Calculated properties

CeNiSn (Pnma); r2SCAN; volume 21.6 Å³ per atom; vs lab value: volume 21.77 Å³/atom (diffraction)
V0.5Ga1.5O3 (R-3c), random alloy; r2SCAN+U; volume 9.8 Å³ per atom
Ta₅Si₂.₂₅Ge₀.₇₅ (I4/mcm), substitutionally disordered alloy; r2SCAN; volume 16.0 Å³ per atom
Sb₂SeS₂ (Pnma); r2SCAN+rVV10; volume 28.1 Å³ per atom
Sr₀.₅Ba₀.₅MoO₄ (I4₁/a), substitutionally disordered alloy; r2SCAN; volume 15.7 Å³ per atom
Zr₀.₇₅Cr₀.₂₅B₂ (P6/mmm), substitutionally disordered alloy; r2SCAN; volume 9.8 Å³ per atom
Y₀.₆₂₅La₀.₃₇₅ScO₃ (Pnma), substitutionally disordered alloy; r2SCAN; volume 12.7 Å³ per atom
Bi₃SbTe₃ (R3̄m), substitutionally disordered alloy; r2SCAN+rVV10; volume 34.2 Å³ per atom